Calculated properties

formula; space group; case; theory; remark; volume [Å3/atom]; measured
Si-XII; -; -; GGA-PBEsol; -; 18; Si (Fd-3m): volume 20.02 Å³/atom (300 K, diffraction)
Na4LiF5; I4/mmm; -1% biaxial strain in the (001) plane; PET-MAD-S 1.6 (machine-learned potential); -; 11; -
LuCuS2; P3m1, No. 156; -; PET-OMAD-S (machine-learned potential); -; 19; LuCuS2 (Pnma): volume 20.06 Å³/atom (diffraction)
β-Si3N4; -; starting from the P63/m structure; SevenNet-l3i5+D3(BJ) (machine-learned potential); -; 10; volume 10.42 Å³/atom (diffraction)
In4As3N; P-43m; -; SevenNet-l3i5 (machine-learned potential); -; 25; -
3R-CaSi2; -; +2.4% isotropic strain within the (0001) plane; GGA-PBEsol; -; 23; unstrained CaSi2 (P-3m1): volume 22.25 Å³/atom (diffraction)
ordered Si0.5Ge0.5O2; P63mc, No. 186; -; GGA-PBEsol; doubtful; 19; -
InS; Pnnm; started as P21/c; SCAN; -; 25; volume 23.29 Å³/atom (diffraction)
CaMgAsBr; Pmm2, No. 25; -; GGA-PBE; doubtful: it relaxed to a cell whose proportions differ from the given one's by over 8%; 33; -
ZrMoN2; P-6m2, No. 187; +0.5% isotropic strain within the (0001) plane; GGA-PBEsol; -; 11; -
1T-TaSe2; P-3m1; -; LDA; -; 21; TaSe2 (P63/mmc): volume 21.58 Å³/atom (diffraction)
Pb2HfTiO6; Pmm2; +1.5% uniaxial strain along [010]; MACE-MPA-0 (machine-learned potential); -; 14; -
Nb3MoN4; Pm-3m, No. 221; -; r²SCAN; -; 11; -
In2GaAs3; Imm2; -; PBE+D3(BJ); -; 27; -
rock salt NaBr; -; -; r²SCAN+rVV10; -; 25; volume 26.65 Å³/atom (305 K, diffraction)
Mg3BIn; Pm-3m, No. 221; -; MACE-MPA-0 (machine-learned potential); -; 19; -